Calculated properties

Within LDA, NaSr2AcSe4 [P2/m, #10] is found to have an enthalpy of formation of -1.89 eV atom⁻¹.
Within r2SCAN, NiAuPb2 [P-3m1, #164] (-2.4% equibiaxial strain in (10-10)) is found to have a frequency of the lowest Γ-point optical mode (negative values denote imaginary frequencies) of 73.74 cm^-1.
Sc2CSb [P63/mmc] (on the lattice of Ti2CSb) was studied in CHGNet 0.3.0 (machine-learned potential) (remark: without LO-TO splitting), where its highest-frequency Γ mode without LO–TO splitting equals 453 cm^-1.
TaCo2Al2 [Fmmm, #69] was studied in LDA, where its density of states within about 0.4 eV of the Fermi energy equals 0.851 states/eV per atom, its spin polarization ratio near the Fermi energy equals -41.04 % and its largest local spin magnetic moment μ_spin equals 1.305 μ_B.
Ba2CoO3 [Immm, #71] was studied in r2SCAN (remark: doubtful), where its largest local spin magnetic moment μ_spin equals 1.458 μ_B.
TiMoCSi [Pmm2, #25] was studied in PBEsol, where its frequency of the lowest Γ-point optical mode (negative values denote imaginary frequencies) equals 50.91 cm^-1.
Within rev-vdW-DF2, SrZrPd2 [P4/mmm] (-0.5% biaxial strain in the (001) plane) (remark: without LO-TO splitting) is found to have a highest-frequency Γ mode without LO–TO splitting of 178 cm^-1.
In the lab, unstrained PbTe (Fm-3m) shows a volume of 29.18 Å³/atom (diffraction). Within MACE-MPA-0 (machine-learned potential), PbTe [P6_3/mmc, #194] (+2.4% equibiaxial strain in (11-20)) is found to have a cell volume per atom of 36.7 Å3/atom.
Within PBEsol, Sr3LaFe4C4 [I4mm, #107] (using the Ca3LaFe4C4 cell parameters) (remark: without LO-TO splitting) is found to have a highest-frequency Γ mode without LO–TO splitting of 630 cm^-1.
Within HISS, TaRh2Ga [I4/mmm] (on the lattice of HfRh2Ga) is found to have a density of states within about 0.2 eV of the Fermi energy of 0.242 states/eV per atom and an avg. Fermi velocity vF of 3.989 10⁵ m/s.
Within MS2, Li2BaSrP2 [Imm2, #44] (remark: doubtful: it includes the strain energy of another functional's geometry) is found to have an energy relative to the composition-weighted average of LiBaP and LiSrP in their P63/mmc forms of 11.83 meV per atom.
Co2TaAl3 [Cmmm, #65] was studied in WC, where its density of states within about 0.2 eV of the Fermi energy equals 0.691 states/eV per atom.